First-principles data

Q: What does r²SCAN give for PdCo [Pm$\bar{3}$m]?
A: The V/N is 13.8 Å^3/atom.

Task: estimate the PBE+D3(BJ) result for lithium hydride [Fm$\bar{3}$m] (-3% strain applied along the [110] axis).
Answer: V/N 7.1 Å^3/atom
In the lab, unstrained LiH (Fm-3m) shows a volume of 8.16 Å³/atom (diffraction).